Computed values

Measurements on unstrained CH2ClI (Pna21) find a volume of 20.71 Å³/atom (180 K, diffraction). Calculations on CH2ClI (Pna21, no. 33) (+1% biaxial strain in the (001) plane) with PET-OMat-S+D3(BJ) (machine-learned potential) yield a volume of 19.5 Å3/atom.

Calculations on C12H8Br2AgN4 (P-1, no. 2) with r²SCAN+D3(BJ) yield a volume of 12.3 Å3/atom.

With DFT-LDA, we obtain for MgAl2GeO6 (P-3m1) a volume of 10.2 Å3/atom.

With GGA-PBEsol, we obtain for Sn2Co2Ba (I4/mmm, no. 139) a volume of 22.0 Å3/atom.

Calculations on NbZrSi2 (P-6m2, no. 187) (at 5 GPa) with DFT-LDA yield a volume of 16.8 Å3/atom.

Calculations on AlGa6P3As4 (Imm2, no. 44) with r2SCAN meta-GGA yield a volume of 21.7 Å3/atom.

Calculations on CaFeIrGe2 (I-4m2) with DFT-LDA yield a volume of 16.4 Å3/atom.

With PET-OMat-S (machine-learned potential), we obtain for Pd3IrZr2Si4 (P-4m2, no. 115) a volume of 16.1 Å3/atom.